tetragonal CoNi2Ga [No. 123], under uniaxial strain of -3% in the [001] direction, other dimensions fixed by rVV10 => density of states within about 0.2 eV of the Fermi level 1.136 states/eV per atom, mean Fermi velocity 1.964 10⁵ m/s, spin polarisation near the Fermi level -73.51 %, largest spin moment on one atom 1.278 μB, energy relative to the unstrained cell 8.386 meV/atom, uniaxial stress, positive in tension -7.714 GPa
Sc3AlO [Pm-3m] by vdW-DF3-opt2 => lowest optical phonon at the zone centre (negative if imaginary) 227.5 cm⁻¹
tetragonal Sn4O5 [No. 87] by HSE06 hybrid DFT => volume 15.9 Å³ per atom
chalcopyrite cadmium germanium phosphide, biaxially strained by -3% in the (110) plane by DFT (PBEsol) => energy relative to the unstrained cell 17.78 meV/atom, mean in-plane stress, positive in tension -4.324 GPa
rhombohedral ordered Ga0.75Al0.25As0.5Sb0.5 [No. 160], uniaxial [1-100] strain of +2% by r2SCAN meta-GGA => energy relative to the unstrained cell 3.024 meV/atom, uniaxial stress, positive in tension 1.886 GPa
rhombohedral ordered Mg0.5Zn0.5Se [No. 160] by DFT (PBEsol) => elastic constant C13 35.95 GPa, elastic constant C33 97.29 GPa, elastic constant C44 16.04 GPa, Poisson's ratio (Hill average) 0.338, longitudinal speed of sound in a polycrystal 4.397 km/s, transverse speed of sound in a polycrystal 2.174 km/s
InGaAl3N5 [Imm2] by BEEF-vdW => energy of formation -0.85 eV per atom
CaHg2Cd2S5 [Imm2] by DD-PBE0 => calculated band gap 1.66 eV
hexagonal MgV4GaC2 [No. 187] by HSE06 hybrid DFT => volume 12.3 Å³ per atom
rhombohedral NaAg2GaCl6 [No. 146] by GW (G0W0@r2SCAN) => calculated band gap 4.37 eV
tetragonal VCoAs [No. 129] by N12 => highest zone-centre vibration of the computed cell 320.8 cm⁻¹
rhombohedral Ag2PbCdCl6 [No. 146] by DFT (PBEsol) => volume 25.0 Å³ per atom
monoclinic In3Y2SbTe6 [No. 8] by mTASK => hole mass (harmonic mean over directions) 0.283 m_e
hexagonal GaP (gallium phosphide) [No. 194], under an applied pressure of 2 GPa by GFN1-xTB (tight binding) (remark: without LO-TO splitting) => top optical phonon 229 cm⁻¹ [experiment: GaP (zinc blende, F-43m) at ambient pressure: highest zone-centre phonon = 367 cm⁻¹ (Raman spectroscopy)]
orthorhombic ordered AlP0.25As0.75 [No. 25] by r2SCAN+D3(BJ) => volume 21.9 Å³ per atom
tetragonal Zr4CuPdAs6 [No. 121] by HSE06 hybrid DFT => volume 18.5 Å³ per atom
SO3 [P21/c], +3% biaxial strain in the (010) plane by TM => calculated smallest direct gap 5.732 eV
tetragonal ordered CaCd0.5Zn0.5Te2 [No. 82] by r2SCAN meta-GGA => calculated smallest direct gap 2.499 eV
trigonal AcHgO6I [No. 149], +3% biaxial strain parallel to (0001), zero out-of-plane strain by DFT (PBEsol) => energy relative to the unstrained cell 24.39 meV/atom, mean in-plane stress, positive in tension 7.829 GPa
MgZn2WAs4 [I-42m] by r2SCAN+SOC => density of states within about 0.2 eV of the Fermi level 0.072 states/eV per atom
YCr2SiP [I4mm] by DFT (PBEsol) (remark: not the ground state) => energy of formation -0.69 eV per atom
rhombohedral LiSnF3 [No. 160], with the lattice vectors of LiGeF3 by DD-r2SCANH => calculated band gap 6.25 eV
Cu2ZnSiS2Te2 [C2], +1.5% biaxial strain in the (001) plane, other dimensions held by HSE06 hybrid DFT => calculated smallest direct gap 1.697 eV, energy relative to the unstrained cell 4.367 meV/atom, mean in-plane stress, positive in tension 2.024 GPa
Y3CuGa2Al3 [P-62m] by r2SCAN meta-GGA => lattice constant a 6.939 Å, lattice constant c 4.263 Å, density 5.143 g/cm³, mean distance to the nearest neighbour 2.747 Å